At the HSE06 hybrid DFT level, the CdHgSTe(11-20) surface (R3m) (film 8.7 angstroms in thickness) shows a calculated E$_{g}$ (direct) of 1.700 eV. According to DFT (PBEsol), the chalcopyrite zinc silicon arsenide(110) surface (I-42d) (film 5.9 angstroms in thickness) (remark: doubtful: the gap is so narrow that the bands may be crossed or inverted) has a calculated E$_{g}$ (direct) of 0.154 eV. In the lab, bulk ZnSiAs2 (chalcopyrite, I-42d) shows a smallest direct gap of 2.12 eV (300 K, A transition, pseudodirect material). At the HSEsol level, a slab model of the (110) surface of ScInN$_{2}$ (t$_{film}$ ≈ 9 Å, surface ∥ parent {100}_cubic, outermost Sc → Y) shows a calculated E$_{g}$ (direct) of 0.980 eV. According to PBEsol+D3, a sheet of Ga2TeSe (R3m) (4 layers) has a calculated E$_{g}$ (direct) of 0.404 eV. Measurements on GaTe0.5Se0.5 (alloy, monoclinic, C2/m) find a band gap of 1.8 eV (nanostructure, photoluminescence). According to DFT (PBE), Al$_{2}$GaB$_{3}$N$_{3}$P$_{3}$ (P31m) has a calculated E$_{g}$ (direct) of 0.996 eV. According to optB88-vdW, a 2D slab of Pt$_{3}$SeS$_{5}$ (R3) (layer number N = 1) has a calculated E$_{g}$ (direct) of 1.851 eV. According to HSE06 hybrid DFT, the (110) surface of chalcopyrite CuInSe2 (I-42d) (6.1 Å film) has a calculated E$_{g}$ (direct) of 1.961 eV. When bulk CuInSe2 (I-42d) is measured, the band gap is 1.0 eV. At the BLYP level, BaCdPF (P4/nmm) shows a calculated E$_{g}$ (direct) of 1.157 eV. According to PBE+D3(BJ), the Zn$_{2}$SSe(11-20) surface (R3m) (film 7.8 angstroms in thickness) has a calculated E$_{g}$ (direct) of 2.244 eV. At the DFT-LDA level, a 2D slab of SnPtS$_{2}$Se$_{2}$ (Pm) (3-layer-thick film) shows a calculated E$_{g}$ (direct) of 0.779 eV. According to HSE06+D3(BJ), the rutile magnesium fluoride(001) surface (film 7.6 angstroms in thickness) has a calculated E$_{g}$ (direct) of 7.983 eV. In experiments on bulk MgF2 (P42/mnm), the band gap is 12.4 eV (reflectance). At the DFT-LDA level, Mg$_{3}$SSe$_{2}$ (P3m1) shows a calculated E$_{g}$ (direct) of 2.453 eV. At the r²SCAN+D3(BJ) level, WMoS$_{3}$Se (Cm) shows a calculated E$_{g}$ (direct) of 1.618 eV. According to r2SCAN meta-GGA, the orthorhombic calcium chloride(010) surface (Pnnm) (film 16.2 angstroms in thickness) has a calculated E$_{g}$ (direct) of 5.967 eV. Experiment gives bulk CaCl2 (Pnnm) a band gap of 10.5 eV (single crystal, XPS and quantum yield). At the HSE06@PBE level, the rutile stannic oxide(001) surface (film 8.1 angstroms in thickness) shows a calculated E$_{g}$ (direct) of 1.940 eV. Experiment gives bulk SnO2 (P42/mnm) a band gap of 3.6 eV (300 K, optical). At the HSE06@PBE level, the CdPbSSe(11-20) surface (R3m) (film 8.1 angstroms in thickness) shows a calculated E$_{g}$ (direct) of 2.266 eV.